Simulation summary

GGA-PBEsol run on In4AsSb3 in P-43m finished: volume = 33.0 Å³/atom
r²SCAN run on NiIrGeSi in Pmm2, #25 finished: volume = 13.2 Å³/atom
PET-OMat-S (machine-learned potential) run on InAl₃Sb₄ in P4̄3m, #215 finished: volume = 31.7 Å³/atom
DFT-LDA run on B2 MnV finished: volume = 11.1 Å³/atom [experimental value: volume = 12.19 Å³/atom (diffraction)]
PET-OMat-S (machine-learned potential) run on Rh₃Te₂ in Cmcm, #63 finished: volume = 18.3 Å³/atom [experimental value: volume = 17.70 Å³/atom (diffraction)]
GFN1-xTB (tight binding) run on In4AlGa3P6As2 in Pm finished: volume = 24.3 Å³/atom
GGA-PBEsol run on Ti2NbN3 in I4/mmm finished: volume = 9.7 Å³/atom
MACE-MPA-0 (machine-learned potential) run on delafossite YCuO2 in R-3m finished: volume = 15.9 Å³/atom
GGA-PBE run on Al₂AsSb in R3m, #160 finished: volume = 26.7 Å³/atom
Stillinger-Weber (force field) run on ZnHgSTe in P3m1 finished: volume = 26.6 Å³/atom
MACE-MPA-0 (machine-learned potential) run on rhombohedral AlBiO₃ finished: volume = 11.6 Å³/atom
r²SCAN run on titanium dioxide in P3₁21, #152 finished: volume = 19.7 Å³/atom [experimental value: TiO2 (P42/mnm): volume = 10.38 Å³/atom (diffraction)]